DFT results

1. α-cristobalite SiO2 (P41212), +1% biaxial strain in the (100) plane: non-SCC DFTB (tight binding) mean atomic volume 13.8 Å^3/atom; vs lab value: unstrained SiO2 (P41212): volume = 14.40 Å³/atom (338 K, diffraction)
2. Rb₂LuGaBr₅Cl (P1): PET-OMAD-S (machine-learned potential) mean atomic volume 33.4 Å^3/atom
3. AlCo₃Pt₂ (P2/m): PBEsol mean atomic volume 12.5 Å^3/atom
4. W₄V₂CN (P3̄m1): PBEsol mean atomic volume 12.8 Å^3/atom
5. CaLaRu₂Sn₂ (P4mm), +4.5% (001) biaxial strain: mBEEF mean atomic volume 25.9 Å^3/atom
6. NiAs-type BaO (P63/mmc): PBEsol mean atomic volume 19.9 Å^3/atom
7. Ca₂IrH₅ (I4mm): r2SCAN mean atomic volume 11.7 Å^3/atom
8. TaH (Cccm): PET-MAD-S 1.6 (machine-learned potential) mean atomic volume 10.2 Å^3/atom